Computed values

formula  symmetry  method  bulk modulus [GPa]  measured
Al3Cu2Sr  P6/mmm  DFT-PBEsol  83  -
HfLa2MgO6  R3  MACE-MPA-0 (machine-learned potential)  104  -
Ta3Ga2B2  Immm  DFT-PBEsol  227  -
V5Co  P4/mmm  PET-OMat-S (machine-learned potential)  181  -
AgAl3As2Se2  P-4m2  DFT-PBEsol  66  -
Ag2PSr  I-4m2  PET-OMat-S (machine-learned potential)  53  -
CaRh4Sn4Sr  Cmmm  PET-MAD-S 1.6 (machine-learned potential)  77  -
Mo2TaW3  Cmm2  DFT-PBEsol  290  -
ZrCu2Sn  Fm-3m  DFT-PBEsol  130  -
B2PSb  I-42d  PET-OMAD-S (machine-learned potential)  135  -
NiAsTe  P3m1  BEEF-vdW  40  -
AlB2N2P  I-4m2  DFT-PBEsol  217  -
As2BaCa2  P-3m1  PET-OMAD-S (machine-learned potential)  36  -
O6PbSr2Zr  P2_1/c  SevenNet-0 (machine-learned potential)  125  -
MgNaO2Rb  C2/c  DFT-PBEsol  54  -
CaO8SrW2  I-4  MACE-MPA-0+D3(BJ) (machine-learned potential)  72  -
O6Ra2TiZr  Fm-3m  DFT-PBEsol  168  -
AgGaZr  F-43m  DFT-PBEsol  113  -
GeSn9  R3m  GFN1-xTB (tight binding)  59  -
HfO6Sc2Sr  R3  MACE-MPA-0 (machine-learned potential)  136  -
AsInS3Se  P1  SevenNet-l3i5 (machine-learned potential)  12  -
AgCu8  I4/mmm  DFT-PBEsol  160  -
AlAsGa2S2Se  Cm  DFT-PBEsol  43  -
InPO4  I41/amd  DFT-PBEsol  148  InPO4 (Cmcm): bulk modulus = 97 GPa (powder, synchrotron XRD in a diamond anvil cell)
CdO6SeZr  P312  MACE-MPA-0 (machine-learned potential)  94  -
CaTlSeBr  R3m  DFT (LDA)  28  -
BiSbTe2S  P2/m  MACE-MPA-0+D3(BJ) (machine-learned potential)  33  -
HgZn3S3Se  R3m  DFT-PBEsol  69  -
BaSr5S2Se4  Cm  DFT-PBEsol  47  -
Sr2SiO4  Fddd  PET-MAD-S 1.6 (machine-learned potential)  92  -
Br3ClH3I2LiNa2  P1  DFT-r2SCAN  6  -
Ga2AlN2P  Imm2  MACE-MPA-0 (machine-learned potential)  105  -